{"formula": "Cr₂Ni", "sg": "Fd3̄m", "xc": "GGA-PBEsol", "ρ_calc [g/cm³]": 7.981, "nearest-neighbor distance averaged over all atoms [Å]": 2.419, "lattice parameter a [Å]": 6.470, "average nearest-neighbor distance at the 16-coordinate Ni site [Å]": 2.712}
{"formula": "Ga₃AlP₂As₂", "sg": "Amm2", "xc": "LDA", "remark": "doubtful: it includes the strain energy of another functional's geometry", "formation energy [eV/atom]": -0.4}
{"formula": "rutile MgF₂", "sg": "P4₂/mnm", "xc": "GGA-PBEsol", "average ε∞": 2.040, "orientationally averaged refractive index in the long-wavelength limit": 1.428, "birefringence (ne − no)": 0.013, "expt.": "electronic permittivity = 1.9 (rutile), refractive index = 1.37 (at 2300 nm), size of the birefringence = 0.012 (single crystal, at 589.3 nm)"}
{"formula": "BaCdAu₂Zn", "sg": "F222", "xc": "LDA", "computed E_gap [eV]": 0.0}
{"formula": "InAl₇N₅AsP₂", "sg": "Pm", "xc": "r²SCAN", "formation energy [eV/atom]": -0.8}
{"formula": "Nb₅Ge", "sg": "Cmmm", "xc": "HSE06", "isotropic aggregate VS [km/s]": 2.631, "Debye characteristic temperature from elastic data [K]": 340.7}
{"formula": "21R-SiC", "sg": "R3m", "xc": "optB86b-vdW", "computed minimum direct band gap [eV]": 2.984, "expt.": "SiC (3C, F-43m): smallest direct gap = 6.0 eV (298 K)"}
{"formula": "Ba₂Sr₂AsSbCl₂", "sg": "P2/m", "xc": "DD-RSH-CAM", "computed E_gap [eV]": 2.0}
{"formula": "Sn₈PbSi", "sg": "I4̄", "xc": "LDA", "remark": "without LO-TO splitting", "maximum zone-center phonon frequency (no LO-TO splitting) [cm^-1]": 320}
{"formula": "Na₂ZnSnSe₄", "sg": "I4̄2m", "xc": "GGA-PBEsol", "remark": "doubtful", "average ε∞": 5.883, "orientationally averaged refractive index in the long-wavelength limit": 2.426}
{"formula": "Cu₄Zn₂Si₂SeS₇", "sg": "Pm", "xc": "TM", "remark": "doubtful: it includes the strain energy of another functional's geometry", "mixing energy relative to Cu₂ZnSiS₄ and Cu₂ZnSiSe₄ in the Pmn21 structure [meV per atom]": 4.157}
{"formula": "HgCd₄S₂Se₃", "sg": "R3m", "xc": "PBEsol+D3", "average volume per atom [Å3/atom]": 27}
{"formula": "ordered In₀.₅Al₀.₅S", "sg": "I4/mcm", "xc": "HSE06", "remark": "without LO-TO splitting", "maximum zone-center phonon frequency (no LO-TO splitting) [cm^-1]": 524}
{"formula": "Ba₂OsInO₆", "sg": "Fm3̄m", "xc": "HSE06", "remark": "not the ground state", "formation energy [eV/atom]": -2.0}
{"formula": "Pd₂In₃", "sg": "P3̄m1", "xc": "HSE06", "average volume per atom [Å3/atom]": 20}
{"formula": "HfSSe", "sg": "P3m1", "case": "at a pressure of 8 GPa", "xc": "rVV10", "lowest zone-center optical phonon frequency (negative if imaginary) [cm^-1]": 27.80}
{"formula": "BeMgZn₂S₄", "sg": "P4̄2m", "xc": "PBEsol+D3", "conduction-band effective mass [mₑ]": 0.22}
{"formula": "FeRh₄Ge₃", "sg": "P4/mmm", "case": "in the FeCo₄Ge₃ lattice", "xc": "GGA-PBEsol", "remark": "without LO-TO splitting", "maximum zone-center phonon frequency (no LO-TO splitting) [cm^-1]": 303}
{"formula": "Zr3AuGa5", "sg": "P-62m", "xc": "r²SCAN", "electronic DOS in a window of about ±0.2 eV centered on the Fermi energy [states/eV per atom]": 0.767}
{"formula": "BaGe₂", "sg": "R3̄m", "case": "in the SrGe₂ lattice", "xc": "rev-vdW-DF2", "electronic DOS in a window of about ±0.2 eV centered on the Fermi energy [states/eV per atom]": 0.227, "⟨vF⟩ [10⁵ m/s]": 4.029}
{"formula": "BN", "sg": "P6̄m2", "case": "at a pressure of 4.5 GPa", "xc": "HSE12", "computed minimum direct band gap [eV]": 6.156, "expt.": "BN (hexagonal (h-BN), P63/mmc): smallest direct gap = 6.4 eV (film, 300 K, photocurrent spectroscopy)"}
{"formula": "Ni2SnSb", "sg": "P-6m2", "case": "+1.2% biaxial strain in the (0001) plane", "xc": "LAK", "electronic DOS in a window of about ±0.2 eV centered on the Fermi energy [states/eV per atom]": 0.510, "⟨vF⟩ [10⁵ m/s]": 6.460, "strain energy per atom [meV per atom]": 3.247, "average of the two in-plane principal stresses (tension taken as positive) [GPa]": 2.393}
{"formula": "Ca₂PtSe", "sg": "P4/mmm", "xc": "GGA-PBEsol", "remark": "doubtful", "static dielectric constant κ": 21}
{"formula": "NaAgN₂O₆", "sg": "R3̄", "xc": "mBJ", "conduction-band effective mass [mₑ]": 3.32}